Computed values

Crystal & Symmetry & Case & Theory & Result & experiment \\
\hline
Zr$_{3}$SeS$_{5}$ & - & two-dimensional crystal & PBE & IP 6.20 eV & - \\
Ga$_{3}$AsP$_{2}$O$_{12}$ & C2 & -0.8% biaxial strain in the (100) plane & r2SCAN & min. optical phonon freq. at Γ (imag. as negative) 51.39 cm-1; average high-frequency dielectric constant 2.715; static refractive index n(0) averaged over directions 1.648 & - \\
Al$_{4}$YPr & F-43m & +2% biaxial strain in the (001) plane, other dimensions held & MACE-MPA-0 (machine-learned potential) & E$_{strain}$ 8.257 meV/atom; mean in-plane stress σ$_{∥}$ (positive = tensile) 3.038 GPa & - \\
γ-GaSe & R3m & +1.5% biaxial strain in the (0001) plane & LDA & calculated band gap 0.35 eV & unstrained GaSe (R3m): band gap 2.0 eV \\